[derived from HSE06, and from the study of self-trapping (r²SCAN+rVV10, with the carrier's self-interaction removed), with any spin-orbit correction] PbSr2O4 (Pbam): theoretical bandgap with any SOC correction, minus the depth of the hole polaron level = 1.37 eV
[DD-RSH-CAM with spin-orbit coupling] PbSb2O6-type CaSb2O6 (P-31m): theoretical VBM–CBM gap = 6.72 eV [experiment: band gap = 3.6 eV (layered structure)]
[DFT-r2SCAN] Ti6As2O (C2/m), (310)-oriented surface: E_ad of F using r²SCAN = -2.835 eV
[the study of adsorption in BEEF-vdW (on RPBE's structures)] In2CuSc (Cmcm), (010)-oriented surface, slab: large: BEEF-vdW error estimate for E_ads(H) = 0.17 eV, BEEF-vdW error estimate for E_ads(S) = 0.19 eV, BEEF-vdW error estimate for the adsorption energy of hydrogen relative to that of sulfur = 0.20 eV
[DFT-r2SCAN] HfZrN (P3m1): volume per atom = 15.9 Å³/atom
[r²SCAN+rVV10] AlAgTeS (Cc): net magnetic moment μ = 0.00 μ_B/atom
[G₀W₀@r²SCAN] Cd3Te2S (Cc): bandgap calculated with G0W0 = 1.75 eV
[DFT-HSE06] Tl2CdSnTe4 (I-42m): formation enthalpy = -0.39 eV/atom
[DFT-r2SCAN] CuCd2AlTe4 (I-42m): volume per atom = 31.1 Å³/atom
[DFT-r2SCAN] Ir2SrO6 (P-31m): bulk modulus B = 105 GPa
[DFT-r2SCAN] TiMgO3 perovskite (Pnma): formation enthalpy = -3.16 eV/atom [experiment: TiMgO3 (R-3): formation enthalpy = -1570 kJ/mol (298 K, Kubaschewski's thermochemical tables)]
[DFT-r2SCAN] PdBa2O4 (I4/mmm): calculated density = 6.78 g/cc, E_compound − E_competing phases = 46 meV/atom, cohesive energy of the solid = 4.77 eV/atom, electronic density of states at the Fermi level N(E_F) = 0.53 per eV per atom